According to HSEsol, Li2GaVO4 (space group I-4) has a volume of 10.8 Å^3/atom. According to r2SCAN, SiGe (space group P4_322) (-1.2% uniaxial deformation along [001]) has a volume of 21.2 Å^3/atom. At the r2SCAN level, Ti2Ni (space group I4/mmm) (under biaxial strain of +2.4% in the (001) plane, other dimensions fixed) shows a wavenumber of the lowest-lying optical phonon at the Brillouin zone centre (negative if imaginary) of 157.8 cm⁻¹. According to vdW-DF3-opt1, LiSr2NSe (space group P4/mmm) has a computed smallest valence-to-conduction band gap at the same k-point of 0.304 eV. At the r2SCAN level, BaAl2Ge2 (space group Fmmm) (remark: doubtful: it relaxed to a cell whose proportions differ from the given one's by over 8%) shows a N(E) within ~0.4 eV of EF of 0.201 states/eV per atom. According to PBEsol, SrHfF6 (space group Fm-3m) has a static εr of 5.3. According to PBEsol, NaIrSe2 (space group R3m) has a directionally averaged hole effective mass (harmonic mean) of 0.979 m_e, a G_VRH of 22.42 GPa, an E_VRH of 60.09 GPa, a C11 of 139.2 GPa and a C12 of 49.95 GPa. At the PBEsol level, Zr3TeSe2 (space group R32) shows a bulk modulus B of 120 GPa. According to PBEsol, BaSrAl4O8 (space group P-31m) has a conduction-band effective mass of 0.39 m_e. According to RPA@r2SCAN, GaS (gallium monosulfide) (space group P6_3/mmc) has a formation energy from the elements of -0.45 eV atom⁻¹. In the lab, GaS (hexagonal, P63/mmc) shows a formation enthalpy of -209.2 kJ/mol, or -1.084 eV/atom (298 K). At the PBEsol level, Mg4Pt2InAl (space group P-6m2) shows a wavenumber of the lowest-lying optical phonon at the Brillouin zone centre (negative if imaginary) of 56.50 cm⁻¹. According to DD-RSH-CAM, SnCl2 (tin dichloride) (space group C2/m) (biaxial ε∥ = +1.2%, (100) plane) has a computed smallest valence-to-conduction band gap at the same k-point of 3.805 eV. In experiments on unstrained SnCl2 (Pnma), the band gap is 3.9 eV (300 K, diffuse reflectance).